With DFT-PBE, we obtain for CsGaSe3 [P21/c] an average volume per atom of 35.6 Å³ per atom. In experiments on it, the volume is 32.34 Å³/atom (diffraction).
With rev-vdW-DF2, we obtain for a neutral tellurium-site vacancy (V_Te) (next to 3 Sn) in CdSnGe2Te2 [R3m, no. 160] (24-atom supercell, referenced to the pure elements) an E_form of 1.06 eV.
With DFT (LDA), we obtain for an isolated sheet of ordered Sn0.5Ge0.5Se [Pmc21, no. 26] (number of layers: 1) (remark: doubtful) an IP of 4.97 eV.
With DFT-PBE, we obtain for a (100) slab of ZnSiO3 (zinc metasilicate) [C2/m, no. 12] (film 11.8 angstroms in thickness) an electron affinity (EA) of 4.79 eV.
With r2SCAN+rVV10, we obtain for NiPS3 (nickel hexathiohypodiphosphate) [C2/m, no. 12] (remark: not the ground state) a largest on-site spin moment of 1.402 μB. When NiPS3 (C2/m) is measured, the ordered moment is 1.05 μB (monoclinic layered honeycomb, for Ni, quoted from earlier experiment).
Calculations on Cd2YBiO4Br2 [Pm, no. 6] with BLYP (remark: doubtful: it includes the strain energy of another functional's geometry) yield a formation energy referenced to the P21/m phases of CdBiO2Br and CdYO2Br of -6.222 meV per atom.
With MACE-MPA-0 (machine-learned potential), we obtain for silicon replacing carbon (Si_C) (site 2 of 3) in ordered Ta0.8Nb0.2C [R-3m, no. 166] (substituted fraction x = 1/20) a substitution energy of 2.82 eV.
With optB86b-vdW, we obtain for a sheet of 1T-TiTe2 [P-3m1] (3 layers) a theoretical band gap of 0.00 eV. In the lab, bulk TiTe2 (P-3m1) shows a band gap of 0 eV (metallic, no gap).
Calculations on a (001)-oriented ε-cobalt monosilicide surface (film 17.7 angstroms in thickness) with DFT (LDA) (remark: doubtful: it includes the strain energy of another functional's geometry) yield a surface energy γ of 2.38 J m⁻².
Calculations on a (001)-oriented rock-salt lead monoselenide surface [Fm-3m, no. 225] (film 9.3 angstroms in thickness) with DFT-PBE yield an electron affinity (EA) of 3.72 eV. Experimentally, PbSe (Fm-3m) has an electron affinity of 4.2 eV.
With DFT-PBE, we obtain for SnZrGe2Si2N8 [Pm] a unit cell dimension a of 8.266 Å, a lattice parameter b of 3.149 Å and a c of 8.304 Å.
With DFT (LDA), we obtain for AlB2-type magnesium diboride [P6/mmm, no. 191] an electronic density of states near the Fermi level (within about 0.2 eV) of 0.230 states/eV per atom and a mean Fermi speed of 8.489 10⁵ m/s.
With rev-vdW-DF2, we obtain for B substituting for Ga in GaAl2 [P-3m1] (1 in 9) (remark: doubtful: it includes the strain energy of another functional's geometry) a substitution energy of 1.90 eV.
With DFT-PBE, we obtain for a (110)-oriented RuIrZnSn surface [P4mm, no. 99] (film 8.8 angstroms in thickness) (remark: doubtful: it includes the strain energy of another functional's geometry) a surface energy γ of 1.37 J m⁻².
Calculations on an isolated sheet of ordered PbTe0.75Se0.25 with rev-vdW-DF2 (remark: doubtful) yield an IP of 4.35 eV.
Calculations on TaMo3CN3 [P3m1, no. 156] with DFT-r2SCAN yield an average volume per atom of 10.3 Å³ per atom.
Calculations on ordered Sn0.75Si0.25 [P-4m2, no. 115] with PET-OMAD-S (machine-learned potential) yield a maximum zone-centre phonon frequency ω_max of the modelled cell of 311.0 1/cm and a mixing energy relative to Si and Sn in the Fd-3m structure of 96.58 meV per atom.
Calculations on a (100)-oriented ordered Hf0.5Ti0.5O2 surface [C2/m, no. 12] (film 15.4 angstroms in thickness) with DFT-PBE yield a mean nearest-neighbor separation of 1.955 Å, an extent of the slab's atomic coordinates along the surface normal of 13.70 Å and a shortest nearest-neighbor distance of 1.884 Å.
With DFT-HSE06, we obtain for a (001)-oriented CsGaS2-mC16 surface [C2/c, no. 15] (film 13.8 angstroms in thickness) an electron affinity (EA) of 2.25 eV.
With DFT-HSE06, we obtain for ordered Sn0.5Ge2.5N4 [R-3m, no. 166] a theoretical largest eigenvalue gap in the neighborhood of the Fermi level of 2.310 eV and a theoretical highest occupied to lowest unoccupied eigenvalue gap of 2.310 eV.
Calculations on bismuth replacing hafnium (Bi_Hf) in ordered Ti0.5Hf0.5Se2 [P-3m1, no. 164] (substituted fraction x = 1/4) with r2SCAN+rVV10 (remark: doubtful: it includes the strain energy of another functional's geometry) yield a substitution energy of 4.85 eV.
With DFT-PBEsol, we obtain for chlorine replacing oxygen (Cl_O) (6-fold site) in Sr2NiWO6 (strontium nickel tungstate) [I4/m, no. 87] (substituted fraction x = 1/18) (remark: doubtful) a substitution energy of 3.15 eV.
Calculations on CuAu-ordered Al0.5Ga0.5N with PBEsol+D3 yield a maximum zone-centre phonon frequency ω_max of the modelled cell of 710.2 1/cm.
Calculations on indium replacing cadmium (In_Cd) in ordered Cd0.5Zn0.5S [P-4m2, no. 115] (-1.5% biaxial strain in the (001) plane, 1/8 doping) with DFT-PBE yield a substitution energy of 1.09 eV.
Calculations on Cd2Al3CrS8 [R-3m, no. 166] with r2SCAN+rVV10 yield an average volume per atom of 19.3 Å³ per atom.
With DFT-PBE, we obtain for IrPd2NiGe2 [P-4m2, no. 115] an electronic density of states near the Fermi level (within about 0.2 eV) of 0.386 states/eV per atom.
Calculations on the (11-20) surface of TaSiC2 [R3m] (6.4 Å film) with DFT-PBE yield an electron affinity (EA) of 4.06 eV.
Calculations on ordered Mg0.5Zn0.5O [R-3m, no. 166] with DFT-PBEsol yield an enthalpy of formation of -2.07 eV/atom.
With DFT-PBE, we obtain for a (010)-oriented YbZrSi2 surface [Amm2, no. 38] (film 6.1 angstroms in thickness) an electronic density of states near the Fermi level (within about 0.2 eV) of 0.832 states/eV per atom.
With DFT-HSE06, we obtain for an isolated sheet of AlB3N4 an electron affinity (EA) of 1.29 eV.
Calculations on TiCrSb2 [P-3m1] with DFT-PBEsol yield a lowest zone-centre optic mode frequency (negative when imaginary) of 146.4 1/cm.
With PET-MAD-S 1.6 (machine-learned potential), we obtain for a (101)-oriented Ta2Co surface [I4/mcm, no. 140] (film 7.7 angstroms in thickness) a surface energy γ of 3.01 J m⁻².